WC predicts that a (001)-oriented surface of wulfenite (PbMoO4) in I4_1/a (12.0 Å film) has an ionization energy of 7.05 eV.
DFT-PBEsol gives an O atom occupying a N lattice site (site 1 of 4) in rhombohedral GeSi2N4 in R3m (1 in 16) a calculated largest eigenvalue gap in the neighborhood of the Fermi level of 2.351 eV and a calculated energy gap between occupied and unoccupied states of 0.000 eV.
DFT-PBEsol predicts that a two-dimensional (2D) nanosheet of InSb2Se4Br has a cell parameter a of 3.978 angstrom, a b-axis lattice constant of 17.21 angstrom, an avg. NN distance rNN of 2.688 angstrom, a thickness between the outermost atoms of 5.779 angstrom and an average distance d_avg from In to the 6 nearest atoms of 2.780 angstrom.
DFT-HSE06 predicts that monoclinic Ga2AlN3 in Pm has a calculated VBM–CBM gap of 3.67 eV. Experimentally, Ga2AlN3 (alloy, P63mc) has a band gap of 4.09 eV (film, photoluminescence peak).
DFT-PBE gives rhombohedral RuCuAl4 in R-3m a density of electronic states g(E) within roughly 0.4 eV on either side of the Fermi level of 0.402 states/eV per atom.
PBE+D3 predicts that double perovskite Cs2AgInF6 (110) (9.6 Å film) has an E_vac − E_CBM of 3.53 eV.
DFT-r2SCAN gives monoclinic TaNb2W3C5 in Cm a density of electronic states g(E) within roughly 0.4 eV on either side of the Fermi level of 0.364 states/eV per atom.
PET-OMat-S (machine-learned potential) gives beta-NaFeO2-type MgSiN2 (100) (13.2 Å film) a surface formation energy of 1.86 J/m2.
DFT-HSE06 gives a two-dimensional (2D) nanosheet of monoclinic ZrSnS4 in P2/m (2 layers) a calculated VBM–CBM gap of 1.03 eV.
HSE06@PBE gives the (10-10) surface of 6H-ZnS in P63mc (11.1 Å film) an E_vac − E_CBM of 3.91 eV. Measurements on ZnS (cubic, F-43m) find an electron affinity of 3.9 eV (298 K).
DFT-r2SCAN predicts that Pb4SeSTe2 in P4/mmm has an alloy formation enthalpy from the P4/mmm parent compounds Pb2SeTe and Pb2STe of 1.778 meV/atom.
DFT-PBEsol gives monoclinic Sc2AlN3 (100) in C2/m (13.8 Å film) a surface formation energy of 3.07 J/m2.
DFT-r2SCAN gives tetragonal SnSi4C3Ge2 in I-4m2 a density of electronic states g(E) within roughly 0.2 eV on either side of the Fermi level of 0.125 states/eV per atom.
DFT-PBEsol gives cubic perovskite SrNbO3 a cell parameter a of 4.012 angstrom, a density of 5.875 g cm⁻³, an avg. NN distance rNN of 2.172 angstrom and an average distance d_avg from Sr to the 12 nearest atoms of 2.837 angstrom. As measured, SrNbO3 (Pm-3m) has a = 4.02 Å (cubic perovskite).
HSE06@PBE predicts that orthorhombic BaCO3 (001) in Pnma (4.4 Å film) has an ionization energy of 5.87 eV.
GFN1-xTB (tight binding) gives a B atom occupying a C lattice site in rhombohedral Si2CGe in R3m (1 in 7) a density of electronic states g(E) within roughly 0.4 eV on either side of the Fermi level of 0.156 states/eV per atom.